Computed values

In2GaAlN4 (space group Cm) | DFT (PBEsol) | lattice constant a 11.13 Å | lattice constant b 3.323 Å | unit-cell parameter c 5.754 Å | calculated density 6.057 g/cm^3 | average nearest-neighbour interatomic distance 1.963 Å | lattice angle β of the conventional cell 99.96 deg
sinoite (Si2N2O), +1% biaxial strain parallel to (100) | CHGNet 0.3.0 (machine-learned potential) | E_strain 2.013 meV/atom | average in-plane normal stress (+ tensile, − compressive) 2.759 GPa
Ag3In (space group P-3m1), -2.4% biaxial strain in the (0001) plane | DFT (r2SCAN) | lowest zone-center optical phonon frequency (negative if imaginary) 43.45 cm⁻¹
WV2MoO10, free-standing 2D crystal, strained -0.5% along both in-plane axes | rev-vdW-DF2 | largest single-site spin moment (m_max) 0.901 μB
LaBiAl2O6 (space group R32), at a pressure of 7.5 GPa | PET-OMat-S (machine-learned potential) | cell volume per atom 10.7 Å³/atom
Pb2TiSnO6 (space group I4mm) | DFT (PBEsol) | E_f -1.90 eV per atom
BiFe2AlO6 (space group R3), -2.4% biaxial strain in (0001), no Poisson relaxation | SCAN | hole effective mass (harmonic mean over directions) 1.424 m_0 | largest single-site spin moment (m_max) 3.960 μB
In3GaO6 (space group R3), -1.6% biaxial strain parallel to (10-10) | CHGNet 0.3.0 (machine-learned potential) | cell volume per atom 12.2 Å³/atom
MgCdW2O8 (space group P2), +2.4% [001] uniaxial strain | DFT (PBEsol) (remark: doubtful) | hole effective mass (harmonic mean over directions) 1.670 m_0
NiZnGa4 (space group C2/m), -1.5% biaxial strain in the (001) plane | DFT-LDA | density of electronic states g(E) within roughly 0.2 eV on either side of the Fermi level 0.318 states/eV per atom
Al3InN4 (space group I4/mmm), +2.4% [001] uniaxial strain | AM05 (remark: doubtful) | hole effective mass (harmonic mean over directions) 0.442 m_0
In4Ga2P3As3 (space group Cm) | SCAN | hole effective mass (harmonic mean over directions) 0.106 m_0
MgZn3O4 (space group P3m1), -1.5% biaxial strain in the (10-10) plane | DFT (PBEsol) | hole effective mass (harmonic mean over directions) 0.692 m_0 | E_strain 3.156 meV/atom | average in-plane normal stress (+ tensile, − compressive) -2.634 GPa
Hf3N2O3 (space group Cmcm) | DFT (PBEsol) | calculated density 9.279 g/cm^3 | average nearest-neighbour interatomic distance 2.076 Å | lattice constant a 4.014 Å | mean bond length between the Hf site and its 6 nearest neighbours 2.123 Å
Hg3STe2 (space group P3m1), ε = +1.5% along [0001], all other strain components zero | DFT-LDA | theoretical bandgap energy 0.00 eV
Hf2Ta (space group P-3m1) | DFT-LDA (remark: doubtful: it includes the strain energy of another functional's geometry) | E_f 0.23 eV per atom
MnCl2, free-standing 2D crystal | LDA+U | lowest zone-center optical phonon frequency (negative if imaginary) 148.6 cm⁻¹
Bi2FeAlO6 (space group R3) | RPBE | total magnetic moment per atom 0.50 μB per atom
HfZrTaNb2N5 (space group Imm2) | vdW-DF-C09 | density of electronic states g(E) within roughly 0.2 eV on either side of the Fermi level 0.369 states/eV per atom
HfO2 (space group P42/nmc) | DFT (r2SCAN) | cell volume per atom 10.9 Å³/atom [experiment: HfO2 (P21/c): volume = 11.53 Å³/atom (diffraction)]
InGa2AlO6 (space group R3), +0.75% biaxial strain parallel to (0001) | DFT (PBE) | E_strain 1.387 meV/atom | average in-plane normal stress (+ tensile, − compressive) 3.102 GPa
YRu3SnSi (space group P-6m2) | DFT (r2SCAN) | total magnetic moment per atom 0.21 μB per atom
Ga3Al2InSb6 (space group Cm), -0.8% uniaxial strain along [100] | DFT (PBEsol) | theoretical bandgap energy 0.00 eV
RuNi2Al (space group Fm-3m), lattice fixed to that of MnNi2Al | DFT (PBEsol) | density of electronic states g(E) within roughly 0.2 eV on either side of the Fermi level 1.351 states/eV per atom | mean magnitude of the group velocity on the Fermi surface 1.501 10⁵ m/s | spin polarization near the Fermi level -49.31 % | largest single-site spin moment (m_max) 0.510 μB
Hf3Nb3C4 (space group P3m1), at a pressure of 5 GPa | DFT (PBEsol) | cell volume per atom 13.6 Å³/atom
AlInO3 (space group R3c), -1.5% uniaxial strain along [11-20] | DFT-LDA | lowest zone-center optical phonon frequency (negative if imaginary) 150.4 cm⁻¹
Re2S3Te (space group P3m1) | DFT (PBE) | total magnetic moment per atom 0.08 μB per atom
Bi2Te3 (space group R-3m), -0.5% biaxial strain parallel to (0001) | PBE+D3(BJ) | lattice strain Δd/d0 of the (0001) planes 0.555 %
ilmenite-type MnSnO3 (space group R-3), -2.25% biaxial strain in the (0001) plane, other dimensions held | DFT (r2SCAN) | largest single-site spin moment (m_max) 4.506 μB | E_strain 17.90 meV/atom | average in-plane normal stress (+ tensile, − compressive) -10.74 GPa
InBAsSb (space group R3m) | vdW-DF-C09 | cell volume per atom 21.4 Å³/atom
Ba2ZrTiTe6 (space group P-3m1) | DFT (r2SCAN) | density of electronic states g(E) within roughly 0.2 eV on either side of the Fermi level 0.405 states/eV per atom
InGaN2 (space group P3m1) | PET-OMat-S (machine-learned potential) | E_f -0.17 eV per atom